Simulation summary

| compound | symmetry | case | theory | remark | result | measured |
|---|---|---|---|---|---|---|
| Ru$_{2}$USi$_{2}$ | I4/mmm | - | PBEsol | not the ground state | lattice parameter along the a axis 4.100 angstrom; c-axis length 9.474 angstrom; ρ 10.35 g/cm³; average nearest-neighbor distance 2.518 angstrom; minimum nearest-neighbour distance 2.365 angstrom | a = 4.129, c = 9.575 Å (diffraction), density 10.1 g/cm³ (body-centred tetragonal) |
| GePbC(11-20) slab | P-3m1 | 5.8 Å film | r2SCAN | - | average nearest-neighbor distance 1.996 angstrom; distance between the top and bottom atomic planes of the slab 4.175 angstrom; minimum nearest-neighbour distance 1.830 angstrom | - |
| CoHfSi$_{2}$(001) slab | Cmcm | 7.8 Å film | HSEsol | doubtful | E$_{vac}$ − E$_{F}$ 4.47 eV | - |
| InGa4N5 | Imm2 | P substituting for N (next to 2 Ga and 2 In), 1 in 15 | HSE06 | - | lattice parameter along the a axis 3.273 angstrom; lattice constant b 16.63 angstrom; c-axis length 4.622 angstrom; mean dopant-site bond length (CN = 4) 2.309 angstrom; change in average atomic volume 3.905 % | - |
| Bi$_{2}$Ca$_{2}$Se$_{5}$ | P-3m1 | Sr$_{\mathrm{Ca}}$, 1 in 8 | HSE06+D3(BJ) | - | substitutional energy 0.03 eV | - |
| HfNi2As2 | P-3m1 | neutral Hf vacancy, 30-atom cell, from the pure elements | PET-OMat-S (machine-learned potential) | - | formation energy E$_{f}$ 2.71 eV | - |
| MoFr$_{2}$OCl$_{5}$ | I4mm | - | HSEsol | - | magnetic moment 0.11 μ_B/atom | - |
| Pb$_{2}$SrTe$_{3}$(10-10) slab | P-3m1 | 11.9 Å film | HISS | doubtful: it includes the strain energy of another functional's geometry | specific surface energy 0.47 J m⁻² | - |
| Li3AcAsP | C2/m | - | PET-OMat-S (machine-learned potential) | - | aggregate shear-wave velocity V$_{S}$ 2.743 km/s; Debye temperature from elastic constants 333.6 K | - |
| ScGeSbTe4 | Cm | - | rev-vdW-DF2 | doubtful | conduction-band effective mass 0.24 m0 | - |
| cubic Sc$_{2}$O$_{3}$ | Ia-3 | Br$_{\mathrm{O}}$, 1 in 24 | MACE-MPA-0 (machine-learned potential) | - | substitutional energy 5.03 eV | - |
| SnCe(10-10) slab | P6$_{3}$/mmc | 11.3 Å film | r2SCAN | - | average nearest-neighbor distance 3.080 angstrom; distance between the top and bottom atomic planes of the slab 7.225 angstrom; minimum nearest-neighbour distance 3.062 angstrom | - |
| B1 FeO | - | - | EV93 | - | magnetic moment 2.00 μ_B/atom | - |
| Zn3MoN4 | Pmn21 | - | SCAN0 | - | calculated largest spacing between adjacent energy levels near the Fermi level 4.176 eV; calculated ε(lowest unoccupied) − ε(highest occupied) 4.176 eV | - |
| Ge$_{5}$C | P-3m1 | neutral C$_{\mathrm{i}}$, 36-atom cell, Ge-rich | LDA | doubtful: it includes the strain energy of another functional's geometry | formation energy E$_{f}$ -1.50 eV | - |
| SnHfO$_{4}$ | Pmmm | neutral Vac$_{\mathrm{Hf}}$ (site 2 of 2), 24-atom cell, from the pure elements | HSE06 | doubtful: it includes the strain energy of another functional's geometry | formation energy E$_{f}$ 19.53 eV | - |